Task: estimate the r2SCAN+rVV10 result for ClMnSbSe2 [C2/m].
Answer: atomic volume 24.6 Å³/atom

Q: What does r²SCAN give for BiO8P2Sm [P21]?
A: The high-frequency dielectric constant ε∞ is 3.73, the minimum optical vibrational frequency is 63 1/cm, the wavenumber of the highest vibrational mode at the Brillouin zone center with TO–LO splitting is 1170 1/cm and the spectral width with ε′ < 0 between 770 and 1250 cm⁻¹ is 7 1/cm.

Q: What does r2SCAN+rVV10 give for GeO4S [Pnma]?
A: The density is 3.56 g cm⁻³ and the energy of cohesion is 4.48 eV/atom.

Task: estimate the evGW0 result for NaRbTe [P4/nmm].
Answer: calculated Eg 4.04 eV

Task: estimate the phonons alone in PBEsol, at 300 K result for CRh3Y [Pm-3m].
Answer: electronic mean free path ℓ at T = 300 K 50.7 nm

Task: estimate the r2SCAN+rVV10 result for LiSSe6SiY3 [P63].
Answer: calculated Eg 2.30 eV

Task: estimate the Boltzmann equation in PET-MAD, on a structure that the potential relaxed and DFT didn't result for BiGaO4 [Cmmm] (temperature: 300).
Answer: off-diagonal fraction κOD/κL at 300 K (phonon Boltzmann transport, MLFF) 1 %, MLIP-BTE ratio of four-phonon to total scattering for heat-conducting modes at T = 300 K 5 % and κ-weighted median phonon MFP (MLIP, BTE, 300 K) 47.1 nm

Task: estimate the r²SCAN result for C2HgIKN2 [Cmcm].
Answer: high-frequency dielectric constant ε∞ 3.38

Q: What does HSE06 give for CF2Li4N2 [R-3m]?
A: The calculated Eg is 5.53 eV.

Q: What does r²SCAN give for As2K3LuO8 [P-3m1]?
A: The atomic volume is 15.6 Å³/atom.

Task: estimate the PBEsol result for H3PdSr [Pm-3m].
Answer: density 6.00 g cm⁻³ and DOS at EF 0.13 per eV per atom

Q: What does r²SCAN give for K2MoO3F2 [Pna21]?
A: The lowest principal piezoelectric d coefficient (E ∥ polar axis) is -9.1 pC/N, the maximum thickness-shear electromechanical coupling coefficient k² is 7.3 %, the max. clamped-film piezoelectric constant e31,f is 0.48 C/m² and the largest ratio of the squared effective piezoelectric coefficient e31,f to the absolute permittivity is 2.8 GPa.

When BiSCl (Pnma) is measured, the band gap is 1.89 eV (experimental value quoted from Springer Materials).
Q: What does HSE06 give for demicheleite-(Cl) (bismuth sulfochloride) [Pnma]?
A: The calculated smallest direct gap is 2.65 eV.

Q: What does r2SCAN, averaged at 300 K give for CaHPZn [P3m1]?
A: The average hole effective mass is 0.44 m0.

Task: estimate the r2SCAN+D4 result for Bi4HgI2S2 [C2/m].
Answer: density 7.08 g cm⁻³

Task: estimate the r2SCAN+rVV10 result for HfSe4SnTl2 [C2/c].
Answer: me* 0.30 m0

Q: What does r2SCAN+D4 give for Cl2NbS2 [C2/m]?
A: The electron DOS mass is 2.45 m0, the minimum CB to CB+1 separation ΔE_min around the CBM is 0.43 eV, the lightest principal electron mass is 1.25 m0, the heaviest principal electron mass is 3.97 m0, the interband spacing to the next-higher band at the electron band edge is 0.63 eV and the hole density-of-states effective mass is 4.22 m0.

Q: What does r²SCAN give for MgNiGe2 [Pbam]?
A: The atomic volume is 15.5 Å³/atom.

Q: What does r2SCAN+rVV10 give for CuHo2Sb4 [P42/nmc]?
A: The transport spin polarisation Pt (negative for minority spin) is 0.0 %, the rms Fermi velocity is 8.74 10⁵ m/s, the smallest unscreened plasma frequency for any polarisation direction is 1.60 eV, the ρ0λ is 18.8 10⁻¹⁶ Ω m², the ρ0λ along the optimal transport axis is 13.1 10⁻¹⁶ Ω m² and the resistivity–mean free path product along the least favorable axis is 129.8 10⁻¹⁶ Ω m².

Q: What does r²SCAN give for inverse perovskite InNSc3?
A: The ρ(300 K) is 21.5 μΩ·cm.

Task: estimate the r2SCAN, of the electrons alone result for Al2SrTe4 [I422].
Answer: optical anisotropy Δn 0.283 and refractive index (RI) 2.569

Q: What does r²SCAN give for Cd3Li2Sb4Si [I-42m]?
A: The net magnetization is 0.00 μB per atom.

Task: estimate the r²SCAN result for EuHfN4Zr2 [R3m].
Answer: largest local moment 6.55 Bohr magnetons, Js 0.00 T, magnitude of the spin polarization at the Fermi level 0.0 % and energy change from FM to the most stable non-FM ordering -10 meV per magnetic atom

Task: estimate the r2SCAN+rVV10 result for thorium diantimonide [P4/nmm].
Answer: width of the photon-energy interval showing hyperbolic behaviour 0.00 eV, C* 5, L* 73, a* (CIE 1976 L*a*b*) 0.00, b* -5 and smallest eigenvalue of the plasma frequency tensor 2.77 eV

Task: estimate the r²SCAN result for Bi2MgYb [P4/nmm].
Answer: E_f -0.60 eV/atom

Q: What does r2SCAN+rVV10 give for smirnite (Bi2O5Te)?
A: The me* is 0.84 m0.

Q: What does r²SCAN give for Be4Ir5Pt [P4/mmm]?
A: The inverse absorption coefficient α⁻¹ at 30.4 nm from time-dependent density functional theory is 15.8 nm, the inverse absorption coefficient α⁻¹ at 58.4 nm from time-dependent density functional theory is 4.9 nm, the TDDFT reflectance at 30.4 nm is 2.02 % and the TDDFT reflectance at 58.4 nm is 29.5 %.

Task: estimate the PBEsol result for BaLi4Zn4 [P-3m1].
Answer: atomic volume 19.7 Å³/atom

Q: What does r2SCAN+rVV10 give for NdTe2Tl [R-3m]?
A: The minimum optical vibrational frequency is 45 1/cm, the wavenumber of the highest vibrational mode at the Brillouin zone center with TO–LO splitting is 159 1/cm and the vibrational frequency of thallium moving in phase with its own copies is 47 1/cm.

Experimentally, SrPt3P (antiperovskite-based tetragonal, P4/nmm) has a superconducting temperature of 8.4 K.
Q: What does isotropic Eliashberg theory in r2SCAN give for SrPt3P [P4mm]?
A: The isotropic Eliashberg Tc (r2SCAN) is 7.3 K.

Q: What does r2SCAN+rVV10 give for BaGeP2S6 [P21] (remark: without LO-TO splitting)?
A: The highest optical phonon frequency at Γ is 614 1/cm.

Q: What does a calculation of effective masses (r2SCAN on HSE06's structure, without spin-orbit coupling) give for GeO5SnZn [C2/c]?
A: The average hole effective mass is 2.39 m0, the electron DOS mass is 0.29 m0, the lightest principal electron mass is 0.28 m0, the heaviest principal electron mass is 0.30 m0, the interband spacing to the next-higher band at the electron band edge is 3.78 eV and the hole density-of-states effective mass is 3.31 m0.